Calculated properties

NaInSe2 (R-3m) by DFT-LDA => mean atomic volume 22.8 Å³ per atom [observed: volume 23.79 Å³/atom (diffraction)]
wurtzite GaN (P63mc) by AM05 => cell parameter a 3.186 Å, lattice parameter c 5.188 Å [observed: a = 3.189, c = 5.185 Å (wurtzite, 298 K)]